Simulation summary

When MoSTe (Cm) (uniaxial strain ∥ [010]: -3%) is calculated with HSE06+D3(BJ), the computed smallest valence-to-conduction band gap at the same k-point is 1.601 eV, the elastic strain energy is 11.69 meV/atom and the longitudinal stress in uniaxial tension (+) or compression (−) is -6.435 GPa.
When As2Se3 (C2/m) (-0.5% uniaxial strain along [010]) is calculated with r2SCAN+D3(BJ), the computed smallest valence-to-conduction band gap at the same k-point is 0.837 eV. Measurements on unstrained As2Se3 (phase not stated) find a smallest direct gap of 2.0 eV (single crystal, 300 K, optical absorption).
When Cs2AgBiBr6 double perovskite (under an applied pressure of 4 GPa) is calculated with r²SCAN, the atomic volume is 32.5 Å³ per atom.
When Nb2Ru2CN3 (P2/m) is calculated with revTPSS, the electronic density of states near the Fermi level (within about 0.2 eV) is 0.438 states/eV per atom.
When MoN2 (P-6m2) (under biaxial strain of -1% in the (0001) plane) is calculated with r²SCAN, the elastic strain energy is 4.285 meV/atom and the average in-plane stress (tensile positive) is -6.889 GPa.
When Cu2In (Cmcm) (+0.5% biaxial strain in the (001) plane) is calculated with r²SCAN, the minimum optical phonon frequency ω_min at the Γ point (imaginary modes negative) is 75.32 cm^-1.
When FeCuZn6 (P4/mmm) is calculated with r2SCAN+rVV10 (remark: not the ground state), the electronic density of states near the Fermi level (within about 0.2 eV) is 0.345 states/eV per atom, the spin polarisation near the Fermi level is -38.95 % and the max. atomic spin moment m_s is 2.513 Bohr magnetons.
When SrZn2Cl4F2 (C2/m) is calculated with GGA-PBEsol (remark: doubtful), the hole eff. mass (directional harmonic avg.) is 2.159 m_e.
When Rb2NaInI2Cl2 (P2/m) is calculated with LDA, the atomic volume is 35.1 Å³ per atom.
When Ag2ScGaSe4 (I-4) is calculated with GGA-PBEsol, the elastic stiffness c33 is 72.65 GPa, the elastic stiffness c44 is 12.49 GPa, the ν_H is 0.413, the polycrystalline longitudinal sound velocity is 3.710 km s⁻¹, the transverse acoustic velocity v_T in polycrystalline form is 1.427 km s⁻¹ and the θ_D from elastic constants is 163.8 K.
We ran GGA-PBEsol on CdHgZn2Se4 (R3m) and found that its E_form is -0.50 eV/atom.
When In6N2P2SbAs (P1) is calculated with HSE12s, the atomic volume is 23.2 Å³ per atom.
When TaPd2Al (P4/mmm) is calculated with GGA-PBEsol, the atomic volume is 14.9 Å³ per atom.
When Ga (Cmcm) (under an applied pressure of 3 GPa) is calculated with PET-OMat-S (machine-learned potential) (remark: without LO-TO splitting), the highest-frequency Γ mode without LO–TO splitting is 187 cm^-1. As measured, Ga (Cmce) at ambient pressure has a highest zone-centre phonon of 246 cm⁻¹ (Raman scattering).
When LiZrSe2 (P-3m1) is calculated with rSCAN, the electronic density of states near the Fermi level (within about 0.4 eV) is 0.406 states/eV per atom.
When Mg3Sc4Ta (P4/mmm) is calculated with GGA-PBEsol, the B_0 is 59 GPa.
When Al5P3As2 (Imm2) is calculated with PET-MAD-S 1.6+D3(BJ) (machine-learned potential), the minimum optical phonon frequency ω_min at the Γ point (imaginary modes negative) is 88.18 cm^-1, the κ_l,avg (300 K) is 45.50 W/mK and the Tr(κ_L)/3 at 300 K with zero isotopic mass variance is 45.50 W/mK.
We ran PET-MAD-S 1.6 (machine-learned potential) on CuPt4 (I4/m) (under biaxial strain of +0.8% in the (001) plane) (remark: without LO-TO splitting) and found that its highest-frequency Γ mode without LO–TO splitting is 177 cm^-1.
We ran r²SCAN on Cu2HgGeS3Te (Cm) and found that its atomic volume is 21.9 Å³ per atom.
We ran AM05 on KRbAg2O4 (Amm2) and found that its computed smallest valence-to-conduction band gap at the same k-point is 1.242 eV.
We ran HSE on MgBeSnPbP2As2 (P1) and found that its E_form is -0.22 eV/atom.
When YNi2Al (P4/mmm) is calculated with r²SCAN, the atomic volume is 15.2 Å³ per atom.
When W8NbMo (P-1) is calculated with PET-OMat-S (machine-learned potential), the Voigt–Reuss–Hill shear modulus is 123.2 GPa, the modulus of elasticity (Hill average) is 321.8 GPa, the highest Gamma-point phonon wavenumber of the calculated cell is 263.8 cm^-1, the energy of mixing ΔE_mix (reference states: W4Mo and W4Nb, both in space group I4/m) is -3.221 meV/atom, the ν_H is 0.306 and the polycrystalline longitudinal sound velocity is 5.106 km s⁻¹.
We ran r2SCANh on Ga3AlSb4 (P-43m) (at 2 GPa) and found that its computed band gap is 1.20 eV.
When Mg3ZnO4 (Cmmm) (under an applied pressure of 6 GPa) is calculated with DD-r2SCANH, the computed band gap is 7.15 eV.
We ran r²SCAN on PGaSO6 (P312) and found that its hole eff. mass (directional harmonic avg.) is 0.469 m_e.
We ran MVS on Sc2S2BrI (Pmm2) and found that its hole eff. mass (directional harmonic avg.) is 0.505 m_e.
We ran PET-OMat-S (machine-learned potential) on AuSn2 (Fm-3m) and found that its minimum optical phonon frequency ω_min at the Γ point (imaginary modes negative) is 92.44 cm^-1.
When Sr3V2O8 (R-3m) is calculated with r²SCAN, the minimum optical phonon frequency ω_min at the Γ point (imaginary modes negative) is -68.54 cm^-1, the average high-frequency dielectric constant is 3.590, the mean long-wavelength refractive index is 1.895 and the linear birefringence (e-ray index minus o-ray index) is 0.012.
When La2OS2 (Ibam) is calculated with GGA-PBEsol (remark: without LO-TO splitting), the highest-frequency Γ mode without LO–TO splitting is 467 cm^-1.
When WAl2 (Cmcm) (at 6 GPa) is calculated with GGA-PBEsol, the computed band gap is 0.00 eV.
We ran GGA-PBEsol on PdNi5 (Cmmm) and found that its total magnetic moment per atom is 0.60 Bohr magnetons per atom.